In the lab, YAlO3 (perovskite, Pnma) shows a formation enthalpy of -1813.4 kJ/mol (298 K).
Q: What does DFT (PBEsol) give for YAlO₃ (yttrium orthoaluminate) (No. 155)?
A: The formation energy from the elements is -3.18 eV atom⁻¹.

Task: estimate the r²SCAN+rVV10 result for Ni₂CuSn (No. 216) (remark: doubtful: it includes the strain energy of another functional's geometry).
Answer: formation energy from the elements -0.04 eV atom⁻¹

Task: estimate the DFT (PBEsol) result for AgSnN (P63mc).
Answer: formation energy from the elements 0.29 eV atom⁻¹

Task: estimate the PBEsol+D3(BJ) result for SnMgO₂ (No. 99) (remark: doubtful: it includes the strain energy of another functional's geometry).
Answer: formation energy from the elements -1.81 eV atom⁻¹

Task: estimate the MACE-MPA-0 (machine-learned potential) result for NaBiTe₂ (No. 166).
Answer: formation energy from the elements -0.58 eV atom⁻¹

Q: What does DFT (PBE) give for Ag₂Cu₃InSn₂ (No. 6)?
A: The formation energy from the elements is 0.06 eV atom⁻¹.

Q: What does DFT (PBE) give for Sr2ScNbO6 (Amm2) (remark: doubtful: it includes the strain energy of another functional's geometry)?
A: The formation energy from the elements is -3.07 eV atom⁻¹.

Q: What does PET-OMat-S (machine-learned potential) give for Co₂NiSi₆ (No. 139)?
A: The formation energy from the elements is -0.44 eV atom⁻¹.

Task: estimate the DFT (PBE) result for Cd3SeTe2 (Imm2).
Answer: formation energy from the elements -0.51 eV atom⁻¹

Task: estimate the DFT (PBE) result for SrGa₃ (No. 221).
Answer: formation energy from the elements -0.20 eV atom⁻¹

Q: What does DFT-LDA give for AlBN₂ (No. 51) (remark: doubtful: it includes the strain energy of another functional's geometry)?
A: The formation energy from the elements is -1.04 eV atom⁻¹.

Task: estimate the SevenNet-0 (machine-learned potential) result for lithium oxybromide antiperovskite.
Answer: formation energy from the elements -1.73 eV atom⁻¹

Task: estimate the DFT-LDA result for PbZnS₂ (No. 140).
Answer: formation energy from the elements -0.67 eV atom⁻¹

Task: estimate the optB88-vdW result for NaLaHf2O6 (P4/mmm) (remark: doubtful: it includes the strain energy of another functional's geometry).
Answer: formation energy from the elements -3.59 eV atom⁻¹

Task: estimate the PET-MAD-S 1.6 (machine-learned potential) result for ZrPtSi₂ (No. 26).
Answer: formation energy from the elements -0.62 eV atom⁻¹

Task: estimate the rev-vdW-DF2 result for SbFeO₃ (No. 99).
Answer: formation energy from the elements -1.34 eV atom⁻¹

Q: What does revTPSS give for TiSiO4 (P2) (remark: doubtful: it includes the strain energy of another functional's geometry)?
A: The formation energy from the elements is -2.86 eV atom⁻¹.

Q: What does PBE+D3(BJ) give for SnZnSeTe (No. 160)?
A: The formation energy from the elements is -0.26 eV atom⁻¹.

Q: What does r2SCAN meta-GGA give for HfVO₄ (No. 123)?
A: The formation energy from the elements is -3.04 eV atom⁻¹.

In experiments on SiC (P63mc), the formation enthalpy is -66.6 kJ/mol (4H).
Task: estimate the TPSS result for 4H-SiC (P63mc) (started as P63mc (form 1)) (remark: doubtful: it includes the strain energy of another functional's geometry).
Answer: formation energy from the elements -0.37 eV atom⁻¹

Task: estimate the DFT-LDA result for MgCdHg3Te5 (Imm2).
Answer: formation energy from the elements -0.28 eV atom⁻¹

Task: estimate the MACE-MPA-0 (machine-learned potential) result for In4P3As (R-3m).
Answer: formation energy from the elements -0.01 eV atom⁻¹

Task: estimate the SevenNet-l3i5 (machine-learned potential) result for InCu3O2 (Pmma).
Answer: formation energy from the elements -0.46 eV atom⁻¹

Q: What does MACE-MPA-0 (machine-learned potential) give for V3Te4 (P63/m) (remark: doubtful: it relaxed to a cell whose proportions differ from the given one's by over 8%)?
A: The formation energy from the elements is -0.32 eV atom⁻¹.

As measured, NbN (hexagonal) has a formation enthalpy of -56.8 kcal/mol.
Task: estimate the RPBE result for WC-type niobium nitride (remark: doubtful: it includes the strain energy of another functional's geometry).
Answer: formation energy from the elements -0.98 eV atom⁻¹

Q: What does MACE-MPA-0 (machine-learned potential) give for SnReTe₄ (No. 156) (remark: doubtful: it includes the strain energy of another functional's geometry)?
A: The formation energy from the elements is 0.13 eV atom⁻¹.

In the lab, NiSi (Pnma) shows a formation enthalpy of -83.9 kJ/mol (298 K).
Task: estimate the RPBE result for NiSi (nickel monosilicide) (No. 59) (remark: doubtful: it includes the strain energy of another functional's geometry).
Answer: formation energy from the elements -0.41 eV atom⁻¹

Task: estimate the DFT (PBEsol) result for Co₂AlSi₂ (No. 164).
Answer: formation energy from the elements -0.59 eV atom⁻¹

Task: estimate the WC result for ZrMoO₂ (No. 174) (remark: doubtful: it includes the strain energy of another functional's geometry).
Answer: formation energy from the elements -1.74 eV atom⁻¹

Q: What does DFT (PBEsol) give for RuPtAgAl (No. 216)?
A: The formation energy from the elements is -0.15 eV atom⁻¹.

Experiment gives Pt2Al3 (P-3m1) a formation enthalpy of -475 kJ/mol, or -0.9846 eV/atom (quoted from the de Boer and Pretorius compilations).
Q: What does r2SCAN meta-GGA give for Pt2Al3 (P-3m1)?
A: The formation energy from the elements is -1.10 eV atom⁻¹.

Task: estimate the DFT-LDA result for KMgBi (No. 129).
Answer: formation energy from the elements -0.57 eV atom⁻¹